Simulation summary

homogeneous gas-phase protolytic reaction between NbI5 and HCOOH producing Nb(HCOO)I4 and HI | transition-state theory with Eckart tunneling on ωB97M-V//ωB97X-D3(BJ) (remark: this method missed its lab check on rates; overstated, as the saddle lies below the reactants; another path may be far faster) | log10 of the per-collision reaction probability at 100 °C in the high-pressure limit -3.6 | log10 of the per-collision reaction probability at 200 °C in the high-pressure limit -3.9 | log10 of the per-collision reaction probability at 300 °C in the high-pressure limit -4.1 | log10 of the per-collision reaction probability at 400 °C in the high-pressure limit -4.2
the reaction CH2CH* → C2H2* + H* on N/Ti-terminated TiN(100) | optB88-vdW//rev-vdW-DF2 (remark: the same calculation in rev-vdW-DF2 missed its lab check) | transition-state energy relative to the adsorbed reactant 1.70 eV
baddeleyite-type HfO2, Si incorporated on the Hf sublattice, in its lowest form at each charge | HSE06 (remark: the supercell may bias an open shell's anisotropy; not checked against measurements) | P_min (q = +1, E_F at VBM), lowest principal value of the elastic dipole tensor P_ij (P > 0 for expansion) -13.4 eV | median eigenvalue of P_ij for q = +1 and E_F = E_v (positive = lattice expansion) -5.6 eV | largest principal value of the elastic dipole tensor in charge state +1 with the Fermi level at the VBM (positive for lattice expansion) 2.1 eV
bond scission in SiHF2* yielding SiHF* + F* on hexagonal MoSi2(10-11) terminated by Si atoms | rev-vdW-DF2 (remark: this method missed its lab check; the surface itself rearranges; a pose with a barely broken bond is lower) | transition-state energy relative to the adsorbed reactant 0.05 eV
gas-phase dissociation GeMe3(NMe2) → GeMe2(NMe2) + CH3 | ωB97M-V//ωB97X-D3(BJ) (remark: not checked against measurements) | bond dissociation energy (BDE) at 0 K 3.30 eV
the aqueous conversion of [Ga(C6H5O2)(H2O)4]²⁺ (octahedral, singlet, ligand bound by 1 phenolic O and 1 phenolic OH, protonated at coordinated phenolic O) to [Ga(C6H5O2)(H2O)5]²⁺ (octahedral, singlet, ligand bound by 1 phenolic O, protonated at phenolic O), balanced by liquid water; ligand, in any protonation state: catecholate | PBE0-D3(BJ)/SMD//B3LYP-D4 with no outer waters (remark: not checked against measurements) | standard-state Gibbs free energy change (25 °C) 3.8 kJ mol⁻¹
Y–Zr pair (neutral atoms, isolated), lowest electronic state found, spin-unrestricted | scalar-relativistic r2SCAN | expectation value of the total spin-squared operator S² at r = 0.3 Å 0.75 | expectation value of the total spin-squared operator S² at r = 0.35 Å 0.75 | expectation value of the total spin-squared operator S² at r = 0.4 Å 0.75 | expectation value of the total spin-squared operator S² at r = 0.45 Å 0.76 | expectation value of the total spin-squared operator S² at r = 0.5 Å 0.76 | expectation value of the total spin-squared operator S² at r = 0.6 Å 0.76
4H-SiC, Cl incorporated on the C sublattice, 4H polytype, hexagonal (h) C site, charge +3, no free-carrier scattering, 1e20 defects/cm³, averaged over directions | PBEsol (partly with r2SCAN force constants) + T-matrix and Boltzmann transport (remark: the same calculation in r2SCAN missed its lab check on dopants that give free carriers; the defect's scattering is probably a little low; from a small supercell, whose images affect the defect strongly) | lattice thermal conductivity at 300 K with defect scattering from force-constant changes only 252 W m-1 K-1
amorphous InGaZnO4 (a-InGaZnO4), 12 non-hydroxyl O atoms (those within 4 Å of the defect) at interstitial H (charge -1; as a hydroxyl; nearest metals Zn at 2.5 Å, Zn at 2.5 Å, Ga at 2.7 Å, In at 2.9 Å and Ga at 3.0 Å) | r²SCAN (remark: not checked against measurements; a learned potential made the glass; it may ionize in a larger cell; metals trap two of the electrons, and in HSE06 such forms are almost never as stable as charge +1; without the cell's charged background, about 0.2 eV higher per unit of positive charge) | site-averaged initial-state O 1s CLBE shift relative to the same sites without the defect -0.05 eV
dissociative (e,2e) reaction of gas-phase VOBr leading to neutral VO and the Br⁺ ion | ωB97M-V//ωB97X-D3(BJ) (remark: not checked against measurements) | reaction threshold energy from thermochemistry at 0 K 15.54 eV
3C-SiC crystal (F-43m) with 1.5×10²¹ aluminum atoms per cubic centimeter incorporated on 3.12% of its silicon sites, periodic array of neutral dopants, at the undoped r2SCAN lattice, no spin-orbit coupling | LAK on r2SCAN geometries (remark: the same calculation in HSE06 missed its lab check) | optical effective mass m*_opt (undoped host, rigid bands, same hole concentration) 0.710 m_e | rigid-band unscreened plasma energy of the pristine host at equal hole density 1.71 eV
Heusler Ni2HfAl [Fm-3m] | r²SCAN | unit-cell edge length a 6.0422 Å; vs lab value: a = 6.08 Å
Ni2Ga [P63/mmc], r2SCAN structure | HSE06 (remark: the lattice has imaginary phonons at 295 K in one or more functionals) | average carrier speed at the Fermi level 7.08 ×10⁵ m/s
rutile TiO2, Fe incorporated on the Ti sublattice, charge +1, spin 3/2, about C2v symmetry, nucleus: O with 3 Ti at 1.88 to 2.20 Å, 4.34 Å from the atom with the most spin | PBEsol on HSE06 geometries (remark: this charge is never the stable one; the ground state is unsure) | isotropic hyperfine parameter a for ¹⁷O 0.17 MHz | anisotropic ¹⁷O hyperfine coupling constant b (A∥ = a + 2b) 0.19 MHz | ¹⁷O nuclear quadrupole coupling e²Qq/h -2.02 MHz | integrated spin magnetization in the atom's Voronoi volume -0.001 electrons
MoP [P-6m2], free-standing 1.68 nm thick (10-10) film, 12 atomic layers, unlike faces with the top one P-terminated, 300 K, current along [0001], by projection on atomic spheres | r²SCAN | G_layer/G_total (ballistic, layer 7 from the top, P) 1.0 % | G_layer/G_total (ballistic, layer 8 from the top, Mo) 13.0 % | G_layer/G_total (ballistic, layer 9 from the top, P) 0.8 % | G_layer/G_total (ballistic, layer 10 from the top, Mo) 7.3 % | G_layer/G_total (ballistic, layer 11 from the top, P) 1.0 % | G_layer/G_total (ballistic, layer 12 from the top, Mo) 19.2 %
amorphous Al2O3 with 7.2 OH per nm², tetrakis(dimethylamido)hafnium adsorbed on a full inhibitor layer of butylphosphonic acid (bound by BuPO3H2 + OH* → PC4H10O3* + H2O; 5.4 per nm²), less one molecule per cell,, 1.11 nm² cell | ωB97M-V//r2SCAN+rVV10 (remark: not checked against measurements; one patch of a glass that a learned potential made; the reference layer relaxed to a lower form; the slab has a lower form) | molecular adsorption energy, E(surface + molecule) − E(surface) − E(molecule) -1.06 eV
HfPtSi [Pnma], r2SCAN structure, axes b < a < c | HSE06 (remark: its Fermi surface is small, so slight doping could change this greatly) | average carrier speed at the Fermi level 4.50 ×10⁵ m/s
an adatom of Al on free-standing monolayer GaS | r2SCAN+rVV10 (remark: not checked against measurements) | E^f[D^0] with fcc Al as the Al reservoir 2.93 eV
clean ruthenium (0001) surface, full inhibitor layer of acetic acid (bound by AcOH → C2H3O2* + ½ H2), 1.57 nm² cell, 7.6 molecules per nm² | r2SCAN+rVV10 (remark: this method missed its lab check on layers' densities and losses) | mean ΔE_rxn per molecule -1.67 eV | ΔE for re-adding the most weakly bound molecule to the layer -1.41 eV
S–Hf pair (neutral atoms, isolated), lowest electronic state found, classical scattering by the repulsive part of the potential, S striking Hf at rest, by laboratory energy | scalar-relativistic r2SCAN (remark: not checked against measurements) | nuclear stopping cross section at 118 eV 122 eV Å² | nuclear stopping cross section at 354 eV 227 eV Å² | nuclear stopping cross section at 1180 eV 397 eV Å² | nuclear stopping cross section at 3539 eV 614 eV Å²
dissociation of adsorbed SiHOH into adsorbed SiOH and H on Mo(111) | r2SCAN+rVV10//rev-vdW-DF2 (remark: not checked against measurements) | energy change of the surface reaction, each species adsorbed on its own -0.26 eV
Pt(CH3)3 on Pt(111) | r2SCAN+rVV10//rev-vdW-DF2 (remark: the same calculation in rev-vdW-DF2 missed its lab check) | formation energy w.r.t. Pt(s) + CH4(g) + H2(g) 1.64 eV
polar orthorhombic Hf0.5Zr0.5O2 with Ce substituting for 12.5% of the cations, (111) film at +2% biaxial strain, one quasi-random Hf14Zr14Ce4O64 cell, single domain, axis 1 the long one and 3 along the polarization as counted from fluorite | r²SCAN (remark: not checked against measurements) | stiffness matrix element C11 247 GPa | stiffness matrix element C22 361 GPa | stiffness matrix element C33 359 GPa | stiffness matrix element C23 115 GPa | stiffness matrix element C13 67 GPa | stiffness matrix element C12 91 GPa
dissociative (e,2e) reaction of gas-phase SiFBrI leading to neutral SiBrI and the F⁺ ion | CCSD(T)//ωB97X-D3(BJ) (remark: not checked against measurements) | reaction threshold energy from thermochemistry at 0 K 21.99 eV